Compound, Symmetry, Case, Method, Remark, Result, experimental value
Ni2Co3IrRu2, Pmmm, -, DFT (PBEsol), -, density of states within about 0.2 eV of the Fermi energy 1.229 states/eV per atom; spin polarization ratio near the Fermi energy -10.84 %; maximum site-projected spin moment 1.547 μ_B, -
ordered CdS0.4Se0.4Te0.2, P1, Cm order with 58% unlike pairs, DFT (PBEsol), -, average volume per atom 22 Å^3/atom, -
HfCr4Al3, P4/mmm, -, HSE06 hybrid DFT, doubtful: it relaxed to a cell whose proportions differ from the given one's by over 8%, c13 63.37 GPa; c33 155.0 GPa; c44 113.7 GPa; maximum site-projected spin moment 3.434 μ_B; ν_VRH 0.151; longitudinal acoustic velocity (polycrystalline average) 5.502 km/s, -
Re3Si, Fm-3m, on the lattice of Ti3Si, revTPSS, doubtful, mean Fermi speed 3.515 10⁵ m/s, -
ordered YCo2Si0.5Ge0.5, Amm2, spins alternating (100) planes, DFT (PBEsol), -, net magnetization 0.1 μB/atom, -
FePdSb, P4/nmm, spins up-down-up-down, HSE06 hybrid DFT, doubtful, ΔE vs. the FM-start solution 246.6 meV per Fe atom, -
Mo, Im-3m, -2.4% uniaxial strain along [001], DFT (PBEsol), -, average volume per atom 15 Å^3/atom, unstrained Mo (Im-3m): volume = 15.59 Å³/atom (diffraction)
In2Ti6O, Fm-3m, -, HSE06 hybrid DFT, -, formation energy per atom -0.8 eV/atom, -
Mo5Hf, Cmmm, on the lattice of VMo5, HSE06 hybrid DFT, -, density of states within about 0.2 eV of the Fermi energy 0.342 states/eV per atom; Voigt–Reuss–Hill shear modulus 136.2 GPa; aggregate Young's modulus Y (VRH) 358.6 GPa; ν_VRH 0.317; longitudinal acoustic velocity (polycrystalline average) 6.466 km/s; polycrystalline shear wave velocity 3.348 km/s, -
W2ZnLa2Sr2O12, R-3, on the lattice of Ba2La2ZnW2O12, HSE06 hybrid DFT, -, calculated minimum direct energy gap 4.729 eV, -
VPO5, P4/nmm, started as P4/nmm, HSE06 hybrid DFT, doubtful: it relaxed to a cell whose proportions differ from the given one's by over 8%, c33 9.81 GPa; c44 6.69 GPa; ν_VRH 0.248; longitudinal acoustic velocity (polycrystalline average) 5.270 km/s; polycrystalline shear wave velocity 3.050 km/s; elastic-constant Debye temperature TD 432.9 K, -
C7H8N4S, P21, -, rev-vdW-DF2, -, effective mass of electrons 6.06 m_0, -
AgGaO2, P3m1, -, HSE06 hybrid DFT, -, calculated electronic band gap 2.0 eV, "AgGaO2 (α, delafossite, R-3m): band gap = 2.38 eV"
pyrite-type NiF2, -, spins parallel, DFT (PBEsol), -, maximum site-projected spin moment 1.694 μ_B, "NiF2 (rutile, P42/mnm): ordered moment = 2 μB (for Ni)"
AlIn2P2As, P3m1, -, HSE06 hybrid DFT, -, calculated minimum direct energy gap 1.387 eV; optical transition energy (median) 4.882 eV, -
SnHfS2Te2, P-3m1, +1% biaxial strain in the (0001) plane, r2SCAN-L, -, density of states within about 0.2 eV of the Fermi energy 0.167 states/eV per atom, -
CrPd9Au2, I4/mmm, -, DFT-LDA, -, density of states within about 0.4 eV of the Fermi energy 1.300 states/eV per atom; spin polarization ratio near the Fermi energy 22.44 %; maximum site-projected spin moment 2.862 μ_B, -
Hf2ScAs, Cmcm, -, DFT (PBEsol), -, incompressibility 112 GPa, -
Ni5Au2Sn, I4/mmm, -, SevenNet-0 (machine-learned potential), -, incompressibility 147 GPa, -
C8H10, P21/c, at 1 GPa, DSH, -, calculated electronic band gap 6.8 eV, -
PbCs2Br4, C2/m, -, r2SCAN meta-GGA, doubtful, directionally averaged hole effective mass (harmonic mean) 1.925 m_0, -
C6H8N2O2, P21/c, at 0.5 GPa, HSE12s, -, calculated electronic band gap 3.2 eV, -
2H-TaS2, P63/mmc, +1% biaxial strain in the (0001) plane, optB88-vdW, -, calculated electronic band gap 0.0 eV, -
Ni4PdIrGe4Si2, I4mm, +0.8% biaxial strain in the (100) plane, HSE06 hybrid DFT, -, calculated electronic band gap 0.0 eV, -
Al2In3N2As3, Imm2, -, r2SCAN meta-GGA, -, calculated density 5.335 g/cm^3; mean nearest-neighbour distance 2.321 Å; lattice parameter a 3.847 Å; b lattice parameter 3.947 Å; c-axis length 26.70 Å; average of the 4 shortest interatomic distances from the N site 2.193 Å, -
CdPb3Se4, P4/mmm, -1.5% uniaxial strain along [110], r2SCAN meta-GGA, -, lattice parameter a 4.286 Å; c-axis length 12.07 Å; calculated density 7.866 g/cm^3; mean nearest-neighbour distance 2.910 Å; d_min(Cd–first shell) 2.825 Å; longest Cd bond length in the first coordination shell 3.056 Å, -
ordered Hf1.5Zr3Ti1.5FeSe2, P31m, at 6 GPa, HSE12+SOC, -, density of states within about 0.4 eV of the Fermi energy 0.407 states/eV per atom, -
TaIr2Co, Amm2, -, DFT-LDA, doubtful: it includes the strain energy of another functional's geometry, formation energy per atom -0.5 eV/atom, -
Cs2UO2Cl4, C2/m, +4.5% biaxial strain in the (010) plane, r2SCAN+SOC, -, average volume per atom 31 Å^3/atom, "unstrained Cs2UO2Cl4 (C2/m): volume = 28.58 Å³/atom (100 K, diffraction)"
D019 InNi3, -, at 8 GPa, PBEsol+DMFT, -, largest long-lived d-shell local moment in the paramagnetic state 0.163 μ_B; largest instantaneous d-electron local moment 0.996 μ_B; QP mass enhancement 1.782, -
HfTi2Zn2Al2, Cm, Cm order with 70% unlike pairs, DFT (PBEsol), -, formation energy per atom -0.3 eV/atom, -
ordered Ga0.2Al0.8As0.2Sb0.8, Imm2, at 4 GPa, DFT (PBEsol), -, calculated minimum direct energy gap 0.649 eV, -